{"compound": "intermetallic FeCo5Ga2", "space_group": "P4/mmm", "method": "revTPSS", "largest atomic moment [μB]": 2.76, "magnetisation [T]": 1.21, "size of the spin polarisation at Fermi level [%]": 39, "lead of parallel spins over the best other order [meV per magnetic atom]": 81}
{"compound": "lanthanum praseodymium gallium oxide LaPr3Ga4O12", "space_group": "Pm", "method": "DFT (r2SCAN)", "electronic permittivity by r2SCAN": 4.55}
{"compound": "GeHfO4", "space_group": "I4_1/a", "method": "PBE0", "net magnetic moment [μB/atom]": 0.00}
{"compound": "TlCuThSe3", "space_group": "Cmcm", "method": "hybrid DFT (HSE06)", "volume [Å³/atom]": 28.1, "experimental value": "volume = 26.79 Å³/atom (100 K, diffraction)"}